cubic GaAlO3 (Pm-3m, No. 221)
functional: DFT (LDA)
electronic DOS in a window of about ±0.2 eV centered on the Fermi energy: 0.400 states/eV per atom

rhombohedral TiSn3S4Te4 (R3m, No. 160), -2.4% (0001) biaxial strain
functional: DFT-PBEsol
electronic DOS in a window of about ±0.4 eV centered on the Fermi energy: 0.441 states/eV per atom
total energy per atom referenced to zero strain: 5.158 meV atom⁻¹
average in-plane stress (σxx + σyy)/2 (tensile > 0): -0.875 GPa

trigonal ordered Sn0.25Ge0.5625Si0.1875 (P3m1, No. 156)
functional: PET-OMAD-S (machine-learned potential)
remark: without LO-TO splitting
highest Γ-point phonon frequency: 367 cm^-1

cristobalite-type boron orthophosphate, cell parameters taken from BAsO4
functional: PET-OMat-S (machine-learned potential)
bulk elastic modulus: 44 GPa
experimental value: BPO4 (I-4): bulk modulus = 56 GPa (powder, high-pressure X-ray diffraction)

monoclinic ordered Si3.5Ge1.5C2 (Cm, No. 8), ε_[001] = +1.5%, uniaxial
functional: DFT-PBE
mean atomic volume: 15 A^3/atom

cubic ordered Sn0.125Si0.875 (P-43m, No. 215), +1% (001) biaxial strain
functional: DFT-PBE
total energy per atom referenced to zero strain: 1.917 meV atom⁻¹
average in-plane stress (σxx + σyy)/2 (tensile > 0): 1.407 GPa

orthorhombic ditantalum pentoxide (Ta2O5) (Cmmm, No. 65), -1% (100) biaxial strain
functional: HSE06@PBE
calculated band gap: 3.9 eV
experimental value: unstrained Ta2O5 (Amm2): band gap = 4.0 eV (powder, diffuse reflectance)

trigonal CuZn2O3 (P3m1, No. 156)
functional: MACE-MPA-0 (machine-learned potential)
remark: without LO-TO splitting
highest Γ-point phonon frequency: 461 cm^-1

tetragonal Cu3In2GaSe6 (P-4m2, No. 115)
functional: revPBE+D3(BJ)
lowest q = 0 optical phonon frequency ν_opt (minus sign if imaginary): -213.6 cm^-1

monoclinic InAl3NAs3 (Cm, No. 8), +2% (001) biaxial strain
functional: DFT-PBEsol
maximum first-shell bond length around arsenic: 2.674 angstrom
strain along the (001) plane normal: -2.401 %

tetragonal WNbCo6 (P4/mmm, No. 123), +2.4% (001) biaxial strain
functional: DFT-PBEsol
electronic DOS in a window of about ±0.2 eV centered on the Fermi energy: 1.037 states/eV per atom
total energy per atom referenced to zero strain: 16.85 meV atom⁻¹
average in-plane stress (σxx + σyy)/2 (tensile > 0): 9.596 GPa

titanium(IV) oxide(B) (C2/m, No. 12)
functional: r2SCAN+rVV10
remark: doubtful: it includes the strain energy of another functional's geometry
relative energy E_rel (reference: Pnma structure): -106.7 meV atom⁻¹

rock-salt ZnO (Fm-3m), +2% biaxial strain in the (111) plane, other dimensions held
functional: GW (G0W0 from LDA)
calculated band gap: 2.0 eV
experimental value: unstrained ZnO (wurtzite, P63mc): band gap = 3.37 eV (bulk)

orthorhombic Ag5PS4I2 (Amm2, No. 38), +1% (001) biaxial strain
functional: PET-OMat-S (machine-learned potential)
mean atomic volume: 25 A^3/atom

hexagonal ordered W0.5Mo0.5S2 (P-6m2, No. 187), +1.2% (0001) biaxial strain
functional: PBE+D3(BJ)
static dielectric constant: 12

rhombohedral NaAu4Bi2 (R-3m, No. 166)
functional: DFT-PBEsol
crystallographic density Dx: 12.88 g/cm^3
avg. NN distance rNN: 2.915 angstrom
a: 4.751 angstrom
Au-site bond distance averaged over the first neighbor shell: 3.065 angstrom

molybdenum(IV) telluride (MoTe2), two-dimensional crystal, -1% in-plane biaxial strain
functional: DFT-r2SCAN
lowest q = 0 optical phonon frequency ν_opt (minus sign if imaginary): 118.0 cm^-1

tetragonal In2AsN (P-4m2, No. 115)
functional: r2SCAN+rVV10
mean atomic volume: 21 A^3/atom

tetragonal aurous iodide (AuI) (P42/ncm, No. 138)
functional: PBE+D3(BJ)
CBM effective mass: 0.50 m_0

4H-zinc monosulfide (P63mc, No. 186)
functional: DFT (LDA)
relative energy E_rel (reference: R3m structure): 0.02 meV atom⁻¹

monoclinic Sc5AlN6 (C2/m, No. 12), +2% (001) biaxial strain
functional: DFT-PBE
maximum first-shell bond length around scandium: 2.302 angstrom
strain along the (001) plane normal: -0.998 %

hexagonal aluminium nitride (AlN) (P63/mmc, No. 194)
functional: DFT (LDA)
calculated lowest direct band-gap energy E_dir: 5.447 eV
experimental value: AlN (F-43m): smallest direct gap = 5.93 eV (film, spectroscopic ellipsometry)

Fe6PdNi (P4/mmm), -4.5% biaxial strain in the (001) plane
functional: optB88-vdW
magnetic moment per atom: 2.0 μ_B/atom

Mo2S3Se (P3m1), -1% uniaxial strain along [0001]
functional: GLLB-SC
remark: doubtful
CBM effective mass: 0.58 m_0